Simulation summary

Calculations on CrN (space group #139) ((001) in-plane biaxial strain of -1.5%) with PBEsol yield a net magnetization of 0.00 μB/atom.
With PBE+D3(BJ), we obtain for MoWS3Se (space group #156) ((0001) in-plane biaxial strain of -1.2%) a calculated direct gap Eg,dir of 1.797 eV.
Calculations on Ge3SiO8 (space group #3) with PBE+D3(BJ) yield a calculated direct gap Eg,dir of 2.115 eV.
Calculations on a nanosheet of SnSSe with r²SCAN (remark: doubtful) yield a conduction band minimum below the vacuum level of 5.33 eV.
With revPBE, we obtain for Ag3RbO2 (space group #164) a mean atomic volume of 28.1 A^3/atom.
With LDA, we obtain for Mg3CdO4 (space group Pm-3m) (at 6 GPa) a mean atomic volume of 10.0 A^3/atom.
With HSE06, we obtain for CdCaPCl (space group #25) a calculated direct gap Eg,dir of 0.814 eV.
In experiments on PdBi (P63/mmc), the volume is 22.04 Å³/atom (diffraction). With PBE, we obtain for PdBi (space group P63/mmc) a mean atomic volume of 23.3 A^3/atom.
Calculations on MoSnS4 (space group #10) with r²SCAN+rVV10 yield a DOS near EF (about ±0.2 eV) of 0.383 states/eV per atom.
Calculations on SnHfO4 (space group #166) with PBEsol yield a cell length a of 3.518 Å, a c-axis length of 18.11 Å, a crystallographic density Dx of 9.273 g/cc, a mean nearest-neighbor separation of 2.171 Å, a minimum first-shell distance around Sn of 2.176 Å and a longest Sn bond length in the first coordination shell of 2.264 Å.
Calculations on MgIn2SnO6 (space group P-6m2) with PBEsol (remark: doubtful) yield a DOS near EF (about ±0.2 eV) of 0.033 states/eV per atom.
Calculations on AgInAsCl (space group I212121) (-0.5% biaxial strain in the (001) plane) with PBEsol yield a cell length a of 6.097 Å, a cell parameter along the b axis of 6.520 Å, a c-axis length of 10.90 Å, a crystallographic density Dx of 5.103 g/cc, a mean nearest-neighbor separation of 2.561 Å and a minimum first-shell distance around Cl of 2.682 Å.